Simulation summary

ZnFe2LiAs2 in P4mm, +1% uniaxial strain along [001] / DFT-PBE / lattice constant a 3.871 Å / lattice constant c 5.776 Å / density 6.405 g/cm³ / mean distance to the nearest neighbour 2.427 Å / shortest distance from Fe to its first shell of neighbours 2.347 Å / longest distance from Fe to its first shell of neighbours 2.737 Å
Ta2O5 (tantalum pentoxide) in Pmm2 / DFT-PBE / lattice constant a 3.866 Å / lattice constant b 7.416 Å / lattice constant c 6.231 Å / density 8.216 g/cm³ / mean distance to the nearest neighbour 1.949 Å / shortest distance from O to its first shell of neighbours 1.929 Å [experiment: Ta2O5 (orthorhombic): density = 8.27 g/cm³]
Sn2Zn3Pt3 in Pmm2 / DFT-PBEsol / lattice constant a 4.079 Å / lattice constant b 5.715 Å / density 12.56 g/cm³ / mean distance to the nearest neighbour 2.639 Å
MoW2S3Se3, two-dimensional structure, +3.6% uniaxial strain in its plane, at right angles to a shortest lattice vector / DFT-r2SCAN / lattice constant a 3.228 Å / lattice constant b 17.48 Å / mean distance to the nearest neighbour 2.453 Å / height between the outermost atoms 3.363 Å / shortest distance from Se to its first shell of neighbours 2.529 Å / longest distance from Se to its first shell of neighbours 2.579 Å
Ni3GeSi2 in P21/m / DFT-PBEsol / lattice constant a 5.705 Å / lattice constant b 3.147 Å / lattice constant c 7.921 Å / density 7.126 g/cm³ / mean distance to the nearest neighbour 2.340 Å / β of the conventional cell 92.32 °
NbAlPb2O6 in P4/mmm, -1% biaxial strain in the (001) plane / DFT-PBE / lattice constant a 3.944 Å / lattice constant c 7.962 Å / density 8.448 g/cm³ / mean distance to the nearest neighbour 2.102 Å / shortest distance from Al to its first shell of neighbours 1.972 Å / longest distance from Al to its first shell of neighbours 1.973 Å
AlGaInN3 in Cmc21, +0.5% biaxial strain in the (010) plane / DFT-PBEsol / lattice constant a 3.274 Å / lattice constant b 17.01 Å / lattice constant c 5.334 Å / density 5.670 g/cm³ / mean distance to the nearest neighbour 1.939 Å / shortest distance from In to its first shell of neighbours 2.115 Å
TiMoN2 in P4/mmm / DFT-r2SCAN / lattice constant a 3.026 Å / lattice constant c 4.297 Å / density 7.255 g/cm³ / mean distance to the nearest neighbour 2.139 Å
cubic MoBaO3 / DFT-PBE / lattice constant a 4.060 Å / density 6.979 g/cm³ / mean distance to the nearest neighbour 2.198 Å / shortest distance from Mo to its first shell of neighbours 2.030 Å / longest distance from Mo to its first shell of neighbours 2.030 Å [experiment: a = 4.041 Å (cubic perovskite, 300 K, powder XRD), density = 7.079 g/cm³ (perovskite type, X-ray cell volume)]
HfZrW2Mo2 in Imm2 / DFT-r2SCAN / lattice constant a 5.347 Å / lattice constant b 5.391 Å / lattice constant c 7.593 Å / density 12.58 g/cm³ / mean distance to the nearest neighbour 2.833 Å / shortest distance from W to its first shell of neighbours 2.684 Å
Ag (silver) / DFT-PBEsol / lattice constant a 4.051 Å / density 10.78 g/cm³ / mean distance to the nearest neighbour 2.865 Å / shortest distance from Ag to its first shell of neighbours 2.865 Å / longest distance from Ag to its first shell of neighbours 2.865 Å [experiment: a = 4.086 Å (fcc, 298 K), density = 10.5 g/cm³ (pure)]
K2TaNbO6 in P4/mmm / DFT-PBE / lattice constant a 4.027 Å / lattice constant c 8.054 Å / density 5.696 g/cm³ / mean distance to the nearest neighbour 2.178 Å
Nb3Ni3C in Fd-3m / DFT-PBE / lattice constant a 11.39 Å [experiment: a = 11.698 Å (eta (filled Ti2Ni type))]
Sr2RbCsI6 in P4/mmm, at 2 GPa / DFT-PBEsol / lattice constant a 6.114 Å / lattice constant c 12.23 Å / density 4.197 g/cm³ / mean distance to the nearest neighbour 3.308 Å
Cu2AgGe in Pm / DFT-r2SCAN / lattice constant a 4.683 Å / lattice constant b 4.234 Å / lattice constant c 5.748 Å / density 8.967 g/cm³ / mean distance to the nearest neighbour 2.562 Å / β of the conventional cell 91.69 °
L10 FeNi in P4/mmm, +2% biaxial strain in the (001) plane / DFT-PBEsol / lattice constant a 2.522 Å / lattice constant c 3.454 Å / density 8.654 g/cm³ / mean distance to the nearest neighbour 2.483 Å / shortest distance from Fe to its first shell of neighbours 2.483 Å / longest distance from Fe to its first shell of neighbours 2.522 Å [experiment: unstrained FeNi (tetrataenite, P4/mmm): density = 8.28 g/cm³; unstrained FeNi (tetrataenite, tetraauricupride type, P4/mmm): a = 2.533, c = 3.582 Å (primitive tetragonal cell, Z=1)]
GaIn4PAs4 in I-4m2 / DFT-PBEsol / lattice constant a 4.217 Å / lattice constant c 29.83 Å / density 5.384 g/cm³ / mean distance to the nearest neighbour 2.564 Å
GaAlIn2O6 in R3, +2% biaxial strain in the (0001) plane / DFT-PBEsol / lattice constant a 5.313 Å / lattice constant c 13.38 Å / density 6.432 g/cm³ / mean distance to the nearest neighbour 1.978 Å / shortest distance from Ga to its first shell of neighbours 1.966 Å / longest distance from Ga to its first shell of neighbours 2.116 Å
diamond (carbon) / DFT-PBEsol / lattice constant a 3.559 Å / density 3.541 g/cm³ / mean distance to the nearest neighbour 1.541 Å / shortest distance from C to its first shell of neighbours 1.541 Å / longest distance from C to its first shell of neighbours 1.541 Å [experiment: a = 3.57 Å (cubic, 298 K), density = 3.52 g/cm³ (diamond, natural)]
Nb2W2Mo3 in R3m, at 5 GPa / DFT-PBEsol / lattice constant a 2.995 Å / lattice constant c 43.53 Å / density 12.39 g/cm³ / mean distance to the nearest neighbour 2.672 Å / shortest distance from Nb to its first shell of neighbours 2.703 Å / longest distance from Nb to its first shell of neighbours 2.995 Å
Ti3CN2 in Immm, -2.4% biaxial strain in the (010) plane / DFT-r2SCAN / lattice constant a 2.945 Å / lattice constant b 4.310 Å / lattice constant c 8.860 Å / density 5.423 g/cm³ / mean distance to the nearest neighbour 2.077 Å / shortest distance from C to its first shell of neighbours 2.075 Å
CoGd8Mg3 in P63mc / PBE+U / lattice constant a 10.76 Å / lattice constant c 6.918 Å
Ag5NiSn2 in Pmm2, +2.4% uniaxial strain along [001] / DFT (LDA) / lattice constant a 4.542 Å / lattice constant b 5.644 Å / lattice constant c 5.225 Å / density 10.36 g/cm³ / mean distance to the nearest neighbour 2.750 Å / shortest distance from Sn to its first shell of neighbours 2.669 Å
AlB2-type niobium diboride / DFT-PBEsol / lattice constant a 3.098 Å / lattice constant c 3.289 Å / density 6.957 g/cm³ / mean distance to the nearest neighbour 2.002 Å [experiment: a = 3.086, c = 3.306 Å (AlB2 type, X-ray diffraction), density = 6.97 g/cm³ (hexagonal)]